Formula, Symmetry, Method, Bulk modulus K [GPa], lab value
monoclinic La₄GaPS₂, P2/m, r2SCAN+rVV10, 71, -
CuAgZn, P4/nmm, r²SCAN, 120, -
alpha-zirconium phosphate (Zr(HPO₄)₂·H₂O), -, r2SCAN+rVV10, 24, -
cubic Tb₅Mg₂₄, I4̄3m, r²SCAN, 41, -
rhombohedral Ba₃Rh₇P₂, R3̄m, r²SCAN, 96, -
cubic LaInF₆, Fm3̄m, r²SCAN, 76, -
NbFe4Cu, F-43m, r²SCAN, 120, -
orthorhombic ScPt, Pnma, r²SCAN, 130, -
CaY4S7, Cm, r²SCAN, 74, -
Sr2Rh4ZnSn3, P-4m2, r²SCAN, 100, -
monoclinic Zn₂Sn₂AsP₃, C2, r²SCAN, 71, -
Sc4Rh5Cu, P4/mmm, r²SCAN, 157, -
hexagonal Ti₅Ge₃O, P6₃/mcm, r²SCAN, 163, -
orthorhombic Ti₂RuPt₅, Pbam, r²SCAN, 263, -
Cr4AlB6, Cmmm, r²SCAN, 230, -
orthorhombic AgBiPdS₃, P2₁2₁2₁, r²SCAN, 36, -
orthorhombic Rb₂KAlP₂, Ibam, r2SCAN+rVV10, 22, -
monoclinic BaTe₂, C2/c, r2SCAN+rVV10, 28, -
RhSnIrO6, P42nm, r²SCAN, 244, -
orthorhombic CoCrO₄, Pnma, r2SCAN+U, 36, -
YAgF4, I41/amd, r²SCAN, 92, -
tetragonal PdAu₂Zn₃, P4/mmm, r²SCAN, 141, -
tetragonal Sr₄Ca₃Mg, P4/mmm, r²SCAN, 16, -
B2 HfRu, -, r²SCAN, 209, -
Ti10Ga6N, P-31m, r²SCAN, 134, -
orthorhombic Ti₃CrB₄, Pmmm, r²SCAN, 216, -
tetragonal ScZrTi₂P₂, I4mm, r²SCAN, 140, -
trigonal Cs₃Bi₂Cl₉, P3̄m1, r2SCAN+rVV10, 16, -
Y5In2Te2, Cmce, r2SCAN+rVV10, 64, -
alpha-PbO2-type GeO₂, -, r²SCAN, 263, "bulk modulus = 256 GPa (powder, diamond-anvil X-ray diffraction)"
tetragonal Rh₅ZnIn₄, P4/mmm, r²SCAN, 177, -
trigonal LaIn₂Ge₂, P3̄m1, r²SCAN, 59, -